DFT results

[GGA-PBEsol] A-type Sc₂O₃, +2.4% uniaxial strain parallel to [11-20]: energy relative to the unstrained cell = 0.457 meV/atom, uniaxial stress, positive in tension = 0.853 GPa
[GGA-PBEsol] AlBN₂ (No. 115), sheared by +1.2% between the [100] and [001] axes: mean distance to the nearest neighbour = 1.688 Å, shortest distance from Al to its first shell of neighbours = 1.838 Å, longest distance from Al to its first shell of neighbours = 1.847 Å
[GGA-PBE] Mg2GaAl3O8 (C2/m), -0.8% biaxial strain in the (100) plane: energy relative to the unstrained cell = 1.281 meV/atom, mean in-plane stress, positive in tension = -2.493 GPa
[GGA-PBEsol] Y₅Sb₃ (No. 193), -1% uniaxial strain parallel to [1-100]: density of states within about 0.4 eV of the Fermi level = 0.760 states/eV per atom, energy relative to the unstrained cell = 1.012 meV/atom, uniaxial stress, positive in tension = -1.156 GPa
[B3LYP] TiSi₂O₆ (No. 5): calculated band gap = 6.39 eV
[r2SCAN+rVV10] rock-salt NaF (No. 225), at 9 GPa: calculated band gap = 8.13 eV [measured: NaF (NaCl structure, Fm-3m) at ambient pressure: band gap 12.0 eV (approximate value)]
[r²SCAN] HfNbS₄, 2D sheet, -2% in-plane biaxial strain: work function = 5.46 eV
[PBEsol+U] 1T-Li₂MnO₂, +1.5% uniaxial strain parallel to [0001]: volume = 9.4 Å³/atom [measured: unstrained Li2MnO2 (P-3m1): volume 9.38 Å³/atom (diffraction)]
[CHGNet 0.3.0 (machine-learned potential)] ordered Ge₀.₆₂₅Si₀.₃₇₅ (No. 156), -0.8% uniaxial strain parallel to [11-20]: lowest optical phonon at the zone centre (negative if imaginary) = 23.78 cm⁻¹
[GGA-PBEsol] Ag₅CdSn₂ (No. 25): density of states within about 0.2 eV of the Fermi level = 0.250 states/eV per atom, shear modulus (Hill average) = 25.28 GPa, Young's modulus (Hill average) = 69.36 GPa
[RPBE] HfWN (No. 8): density of states within about 0.2 eV of the Fermi level = 0.313 states/eV per atom
[HSE06@PBE] GaBO₂S (No. 46), sheared by +3.6% between the [010] and [001] axes: calculated smallest direct gap = 3.407 eV
[PBE+D3(BJ)] In₄Te₂SeS (No. 156), (0001) in-plane biaxial strain of -1.5%: strain normal to the (0001) plane = 1.231 %
[GGA-PBEsol] Fe₂Pt₃Pd₃ (No. 99): volume = 14.2 Å³/atom
[GGA-PBEsol] Cu2ZnSiTe4 (I-4): volume = 25.9 Å³/atom
[GGA-PBEsol] ordered Hf₀.₂₅Zr₀.₇₅Se₂ (No. 121): formation energy = -1.09 eV/atom
[GGA-PBEsol] Fe₃Co₅ (No. 38): lattice constant a = 4.095 Å, lattice constant b = 4.907 Å, lattice constant c = 8.522 Å, density = 8.962 g/cm³, mean distance to the nearest neighbour = 2.435 Å, shortest distance from Fe to its first shell of neighbours = 2.422 Å
[GGA-PBEsol] MgSnO₃ (No. 155), -2.4% uniaxial strain parallel to [11-20]: volume = 11.2 Å³/atom
[PET-OMat-S (machine-learned potential)] K₂HgZnAs₂ (No. 187): elastic constant C44 = 10.59 GPa
[r²SCAN] Y₂AlBN₄ (No. 8), at 10 GPa: volume = 12.1 Å³/atom
[EAM (force field)] CoAl3 (P4/mmm): bulk modulus = 87 GPa
[AM05] MgCl₂, 2D sheet: ionization potential = 8.24 eV
[PBE+D3(BJ)] ZrTiN₂I₂ (No. 25): volume = 22.1 Å³/atom
[DFT-LDA] Zn3SeTe2 (I-4m2): hole mass (harmonic mean over directions) = 0.182 m_e, shear modulus (Hill average) = 26.94 GPa, Young's modulus (Hill average) = 70.32 GPa, elastic constant C11 = 103.6 GPa, elastic constant C12 = 29.24 GPa
[PET-MAD-S 1.6 (machine-learned potential)] Ta4InTe4Se4 (F-43m): longitudinal speed of sound in a polycrystal = 3.007 km/s, transverse speed of sound in a polycrystal = 1.335 km/s, elastic Debye temperature = 150.0 K
[r2SCAN+rVV10] InSnPBr (R3m): density of states within about 0.2 eV of the Fermi level = 0.436 states/eV per atom, mean Fermi velocity = 5.098 10⁵ m/s
[GGA-PBE] FePt₂Ni (No. 123): volume = 13.7 Å³/atom
[PET-OMAD-S (machine-learned potential)] TiNiSi₂ (No. 123): volume = 12.3 Å³/atom
[PBE+D3(BJ)] PAsO₄ (No. 62), (001) in-plane biaxial strain of -1.6%: volume = 12.8 Å³/atom [measured: unstrained PAsO4 (Pnma): volume 12.71 Å³/atom (diffraction)]
[r²SCAN] HfCo₆Ge₃Si₃ (No. 187): formation energy = -0.35 eV/atom
[PET-OMat-S (machine-learned potential)] ferruccite (NaBF₄), (001) in-plane biaxial strain of -1%: energy relative to the unstrained cell = 0.447 meV/atom, mean in-plane stress, positive in tension = -0.581 GPa
[GGA-PBEsol] GaN (No. 194), at 10 GPa: bulk modulus = 221 GPa [measured: GaN (hexagonal, P63mc) at ambient pressure: bulk modulus 193 GPa (Voigt average of measured single-crystal stiffnesses)]